Simulation summary

## ordered SnS₁.₅Se₀.₅ (space group No. 156), +0.75% biaxial strain in the (0001) plane
rev-vdW-DF2 results
strain energy Es: 1.050 meV/atom
average in-plane stress (σxx + σyy)/2 (tensile > 0): 0.968 GPa

## Sn7Se6Te (space group C2/m)
DFT (LDA) results
remark: without LO-TO splitting
maximum zone-center phonon frequency (no LO-TO splitting): 150 1/cm

## Sn2Ge2SeS2Te (space group Pm), Pm order with 44% unlike pairs
DFT (PBE) results
remark: doubtful: it includes the strain energy of another functional's geometry
energy measured from that of the Pm ordering with an unlike-pair fraction of 67%: 3.481 meV/atom

## InS, sheet, +2.4% biaxial strain in its plane
DFT (PBEsol) results
VBM depth below vacuum: 6.3 eV

## anhydrite (CaSO4) (space group Cmcm), +1.6% uniaxial strain along [100]
DFT (PBEsol) results
cell volume per atom: 13 Å^3/atom
experiment: unstrained CaSO4 (Cmcm): volume 12.73 Å³/atom (diffraction)

## ordered CdSe₀.₅Te₀.₅ (space group No. 156), at 2 GPa
DFT (LDA) results
ΔV/V: -3.551 %

## Ga2AsBi (space group P-4m2)
DFT (PBEsol) results
cell volume per atom: 27 Å^3/atom

## Ru5Rh (space group Pmm2)
DFT (r2SCAN) results
cell volume per atom: 14 Å^3/atom